GeBi2Te4 (R3m), sheet, 1 layer by DFT (r2SCAN) (remark: doubtful: it includes the strain energy of another functional's geometry) => E_f -0.2 eV per atom
HfTiV2O8 (Cm) by DFT (PBE) => net magnetization 0.2 μB/atom
beta-Si3N4 (P63/m), (0001) surface, 7.3 Å film by DFT (PBEsol) => calculated bandgap energy 1.9 eV; vs experiment: bulk Si3N4 (amorphous): band gap = 5.0 eV (298 K)
SrI₂(100) slab (Pnma, #62), 18.9 Å thick by DFT (PBE) => average nearest-neighbor distance ⟨dNN⟩ 3.345 Å, extent of the slab's atomic coordinates along the surface normal 16.07 Å, smallest interatomic separation 3.279 Å
FeCo(010) slab (P2₁/m, #11), 8.0 Å thick by MACE-MPA-0 (machine-learned potential) => surface energy 2.4 J m-2
TiSSe (P3m1), sheet, 1 layer by PBE+D3(BJ) (remark: doubtful) => WF 5.5 eV
In2CO (P3m1), (11-20) surface, 7.4 Å film by PW91 => VBM depth below vacuum 5.0 eV
SnZrS₄ (P3̄m1, #164), neutral S-on-Sn antisite defect, 24-atom supercell by HSE06@PBE => calculated largest eigenvalue gap in the neighborhood of the Fermi level 1.682 eV, calculated HOMO-LUMO gap 1.682 eV
W₃TaSi₈(010) slab (Cmmm, #65), 7.9 Å thick by DFT (PBEsol) => WF 4.5 eV
Ta₂Se₅ (Pmmn, #59), freestanding sheet, 2L by HSE06@PBE => EA 5.1 eV
Sc₂BC₂(110) slab (I4/mmm, #139), 9.4 Å thick by PET-OMat-S (machine-learned potential) => surface energy 1.1 J m-2
GaNbC₂(112̄0) slab (P3̄m1, #164), 8.8 Å thick by DFT (PBEsol) => average nearest-neighbor distance ⟨dNN⟩ 2.013 Å, extent of the slab's atomic coordinates along the surface normal 7.150 Å, smallest interatomic separation 1.965 Å
MnNaP (P4/nmm, #129) by PET-OMat-S (machine-learned potential) => E_f -0.5 eV per atom
GaS (R3̄m, #166) by PBE0@PBE => calculated smallest valence-to-conduction band gap at the same k-point 2.907 eV; vs experiment: GaS (3-layer polytype, R-3m): band gap = 2.55 eV (film, room-temperature photoluminescence)
AlInP₂(010) slab (Pmc2₁, #26), 20.8 Å thick by HSE06@PBE (remark: doubtful: the step to a band edge, which was taken from another method's bands, may not hold here) => calculated bandgap energy 2.1 eV; vs experiment: Al0.5In0.5P (alloy, F-43m): smallest direct gap = 2.61 eV (film, 6e+17 carriers per cm³, p-type cladding layer in laser structure, photoreflectance)
CaCN₂ (R3̄m, #166), Ga-on-C substitution, 1 out of 8 by DFT (r2SCAN) => a-axis lattice constant 3.691 Å, c-axis lattice parameter 15.24 Å, average distance from the dopant site to its 2 nearest neighbors 1.715 Å, change in cell volume per atom 2.890 %
GaInAs₂ (P1, #1), neutral As monovacancy (site 6 of 6), 24-atom supercell by DFT (PBEsol) => calculated HOMO-LUMO gap 0.000 eV
ZnCdCl₂Br₂ (Cm, #8), freestanding sheet, 1-layer slab by DFT-LDA => E_f -1.2 eV per atom
t-HfO₂(100) slab, 3.6 Å thick by DFT (r2SCAN) => EA 2.0 eV; vs experiment: HfO2 (phase not stated): electron affinity = 2.5 eV
GeSi₂ (P3̄m1, #164), neutral interstitial F atom, Si-rich environment, 24 atoms per supercell by MS2 (remark: doubtful: it includes the strain energy of another functional's geometry) => formation energy -1.1 eV
GaAlIn₂P₄ (Cm, #8) by SevenNet-l3i5 (machine-learned potential) => V/N 24 Å³ per atom
wurtzite AlN (P6₃mc, #186), neutral N monovacancy, N-rich environment, 48 atoms per supercell by DFT (PBEsol) => formation energy 6.1 eV
CoFeTe₂ (P4̄m2, #115), freestanding sheet, 1-layer slab by rev-vdW-DF2 (remark: doubtful) => cleavage energy Ecl 0.5 J m-2
Sn₃C₂Ge (P3m1, #156) by SCAN => DOS within ~0.4 eV of EF 0.181 states/eV per atom